crystal  space group  case  theory  result  measured
Sc15VRu8OsPt7  R3m  (01-18) surface  r²SCAN  surface energy 2.1 J m-2  -
Zn2SbN3  C2/m  -  r²SCAN+rVV10  B_0 183 GPa  -
NaY11Zr3TcO24  P1  -  r²SCAN  Young's modulus E 151 GPa  -
MgZr4O9  C2/m  -  r²SCAN  shear modulus 75 GPa; Young's modulus E 197 GPa  -
Ag2BeSiS4  I-4  -  r²SCAN  ΔE_f -0.7 eV/atom  -
Gd2O2(SO4)  C2/c  -  r²SCAN, with HSE06's ε∞  highest zone-centre vibrational frequency including the LO shift 1240 cm-1  -
RbK2BiSe3  P213  (110) surface  r²SCAN+rVV10  surface energy 0.3 J m-2  -
Ba3GeO  P42/nmc  -  r²SCAN+rVV10  theoretical smallest valence-to-conduction band separation at the same k-point 0.35 eV  Ba3GeO (Pnma): optical gap = 0.58 eV (at an unstated temperature, by diffuse reflectance, on a polycrystal)